Calculated properties

Formula; Symmetry; System; Functional; Remark; Result; measured
As2CuY; P4/nmm; (103) surface; r2SCAN; -; surface energy per unit area 0.99 J m-2; -
Y4RhGa3; Pmm2; -; r2SCAN; the magnetic order is undecided; "site magnetic moment (max.) 0.09 μB; magnetization 0.05 T; unsigned degree of spin polarisation at E_F 11 %"; -
ErMo2NaO8; I-4; -; r2SCANh; without LO-TO splitting; highest optical phonon frequency at Γ 916 cm-1; -
Y5SiSe4; I4/m; -; r2SCAN; -; "G 48 GPa; E 119 GPa"; -
Ca6TiO8; Fm-3m; -; r2SCAN; -; calculated minimum direct band gap 3.98 eV; -
CuInMg2Se4; Cm; (20-1) surface; r2SCAN+rVV10; -; surface energy per unit area 0.55 J m-2; -
Mg4ZnO5; C2/m; -; r2SCAN+rVV10; -; "ρ 4.33 g/cm³; E_hull (compound itself excluded from the hull) 14 meV atom⁻¹; energy of cohesion 5.06 eV per atom"; -
Y3AuO; Pnma; (120) surface; r2SCAN+rVV10; -; surface energy per unit area 1.46 J m-2; -
Tb2(CN2)3; C2/m; -; HSE06; 4f levels left out; calculated bandgap energy 3.54 eV; -
BaGa2O4; P63; -; Boltzmann equation in r2SCAN; -; mean phonon Γ/ω (r2SCAN, 300 K) 9.4 %; -
1T-Se2Ti; P-3m1; -; vdW-DF3-opt2; -; V/N 21.2 A^3/atom; volume 21.60 Å³/atom (diffraction)
LaOPZn; P4/nmm; -; PBEsol, with the gap widened to HSE06's; -; "ion-clamped dielectric constant (E_g increased to the HSE06 value) 8.1; static relative permittivity ε_r with the bandgap opened to match HSE06 26.5"; -
O12Te3W; R-3; -; Slack's formula on r2SCAN+rVV10's elastic constants; -; lattice thermal conductivity at room temperature from the Slack model 38.4 W/m-K; -
LaMgO6SrTa; Pc; (11-3) surface; r2SCAN+rVV10; -; surface energy per unit area 1.61 J m-2; -
HfO4Si; I4_1/amd; -; HSE06; -; lattice contribution to the thermal conductivity at room temperature, maximum over all directions (Boltzmann transport, HSE06) 22.21 W/m-K; -
Ni3Si; Pm-3n; (211) surface, without spin polarization; r2SCAN; perhaps lowered by a distortion; surface energy per unit area 1.56 J m-2; -